Simulation summary

We ran r2SCAN+rVV10 on VAsCl (Amm2) (-4.5% biaxial strain in the (100) plane) (remark: doubtful) and found that its maximum local spin moment is 1.735 μB. When ordered Ga0.75Al0.25N (P-43m) (uniaxially strained by -1% along [111]) is calculated with HSE06@PBE, the calculated band gap is 3.41 eV. In the lab, Ga0.75Al0.25N (alloy, P63mc) shows a band gap of 3.95 eV (film, 106 nm, 300 K, spectroscopic ellipsometry). We ran MACE-MPA-0 (machine-learned potential) on Mo2NaO4 (Fd-3m) (remark: not the ground state) and found that its mean atomic volume is 14.3 Å^3/atom. When ordered GeS1.5Se0.5 (P3m1) is calculated with MACE-MPA-0+D3(BJ) (machine-learned potential), the VRH shear modulus G is 22.46 GPa, the E_Hill is 58.21 GPa, the stiffness matrix element C11 is 140.8 GPa, the stiffness matrix element C12 is 57.38 GPa, the stiffness matrix element C13 is 14.69 GPa and the stiffness matrix element C33 is 49.12 GPa. We ran MEAM (force field) on titanium nitride (under biaxial strain of -0.75% in the (001) plane) and found that its ΔE vs. the undeformed cell is 2.409 meV atom⁻¹ and its average of the two in-plane principal stresses (tension taken as positive) is -5.502 GPa. When delta-Al3Ni2 is calculated with MACE-MPA-0 (machine-learned potential), the ΔE_f is -0.61 eV/atom. When Al3Ni2 (P-3m1) is measured, the formation enthalpy is -282.4 kJ/mol, or -0.5854 eV/atom (hexagonal, 298 K). We ran PBE+D4 on ordered AlTe0.5Se0.5 (R3m) and found that its softest optical mode frequency at q = 0 (negative if unstable) is 54.60 cm⁻¹. We ran PET-OMat-S+D3(BJ) (machine-learned potential) on sanmartinite (zinc tungstate) ((100) in-plane biaxial strain of +2%, no out-of-plane cell relaxation) and found that its ΔE vs. the undeformed cell is 9.608 meV atom⁻¹ and its average of the two in-plane principal stresses (tension taken as positive) is 6.498 GPa. When HfSi2O6 (C222) is calculated with rev-vdW-DF2, the calculated band gap is 4.75 eV. When TaMo3S8 (P-6m2) (+3% uniaxial strain along [0001]) is calculated with DFT (LDA), the density of states N(E) averaged over approximately E_F ± 0.4 eV is 0.174 states/eV per atom. When pre-perovskite PTO is calculated with MS2 (remark: doubtful: it includes the strain energy of another functional's geometry), the ΔE_f is -2.44 eV/atom. When PbTiO3 (P4mm) is measured, the formation enthalpy is -1191 kJ/mol (single crystal, 298 K, Knudsen effusion mass spectrometry with DSC heat capacities). When WTa (Cmmm) is calculated with DFT-PBEsol (remark: without LO-TO splitting), the highest phonon wavenumber at q = 0 (without LO–TO splitting) is 199 cm⁻¹. When SnEuNAs (P3m1) is calculated with DFT-r2SCAN, the mean magnitude of the group velocity on the Fermi surface is 2.683 10⁵ m/s and the maximum local spin moment is 6.540 μB. We ran DFT-r2SCAN on NiCoMn2 (Pmmm) and found that its maximum local spin moment is 3.314 μB. When TiRuHfN3 (P3m1) is calculated with DFT (LDA), the density of states N(E) averaged over approximately E_F ± 0.2 eV is 0.438 states/eV per atom. We ran PET-MAD-S 1.6 (machine-learned potential) on In5PNSb3 (R3m) and found that its VRH shear modulus G is 13.24 GPa, its E_Hill is 36.59 GPa, its stiffness matrix element C11 is 65.61 GPa, its stiffness matrix element C12 is 44.78 GPa, its stiffness matrix element C13 is 35.50 GPa and its stiffness matrix element C33 is 103.7 GPa. We ran DFT-PBEsol on cadmium metastannate (R32) (remark: doubtful) and found that its hole effective mass (harmonic mean over directions) is 1.602 mₑ. When Ru3LaSi2 (P6/mmm) (under biaxial strain of -2.4% in the (0001) plane) is calculated with DFT (LDA), the ΔE vs. the undeformed cell is 15.15 meV atom⁻¹ and the average of the two in-plane principal stresses (tension taken as positive) is -5.493 GPa. When ordered In0.25Al0.75P (Pm) is calculated with HSE06@PBE, the calculated band gap is 2.27 eV. We ran rev-vdW-DF2 on ordered ZnS0.25Se0.75 (Pmm2) and found that its mean atomic volume is 20.7 Å^3/atom. When zinc metagermanate (R3c) (constrained to the ZnSnO3 lattice) is calculated with DFT-r2SCAN, the average electron effective mass is 0.17 mₑ. We ran DFT-PBE on Nb7ZrN8 (P2/m) (remark: doubtful: it includes the strain energy of another functional's geometry) and found that its ΔE_f is -1.10 eV/atom. When SnHfPb2O6 (R3m) is calculated with DFT-PBE, the D_calc is 9.248 g cm⁻³, the mean nearest-neighbour (NN) spacing is 2.139 Å, the unit-cell parameter a is 5.867 Å, the unit cell dimension c is 14.59 Å and the average of the 6 shortest interatomic distances from the Hf site is 2.092 Å. We ran B3LYP on TiCaO2S (P4/mmm) and found that its calculated direct gap E_g,dir is 2.574 eV.